Simulation summary

Within PET-MAD-S 1.6 (machine-learned potential), hcp Sn in P63/mmc is found to have an atomic volume of 27 A^3/atom. Experimentally, Sn (I41/amd) has a volume of 27.06 Å³/atom (298 K, diffraction).
MnFe3 in P4/mmm, No. 123 was studied in MEAM (force field), where its atomic volume equals 12 A^3/atom.
Hf3Rh2CuGaAl2 in Amm2, No. 38 was studied in PET-OMAD-S (machine-learned potential), where its atomic volume equals 16 A^3/atom.
Within r²SCAN+D3(BJ), BiAs2SbSe2Te4 in Pm is found to have an atomic volume of 29 A^3/atom.
CsAuC2 in P4/mmm, No. 123 was studied in r²SCAN+rVV10+SOC, where its atomic volume equals 29 A^3/atom.
Mo2Mn3Co in R-3m, No. 166 was studied in AM05, where its atomic volume equals 12 A^3/atom.
Within HSE12, SrCaPd2Ag2 in Imm2, No. 44 is found to have an atomic volume of 21 A^3/atom.
ScGaN2 in C2/m was studied in r²SCAN+rVV10, where its atomic volume equals 10 A^3/atom.
Sc2Ag2SnS6 in C2/m was studied in r²SCAN+rVV10, where its atomic volume equals 21 A^3/atom.
Sc3VRu4 in P4/mmm, No. 123 was studied in r²SCAN, where its atomic volume equals 15 A^3/atom.
Within N12, Ir4P5N3 in P1 is found to have an atomic volume of 13 A^3/atom.
Hf4VGa3 in I4/mcm, No. 140 was studied in SevenNet-0 (machine-learned potential), where its atomic volume equals 18 A^3/atom.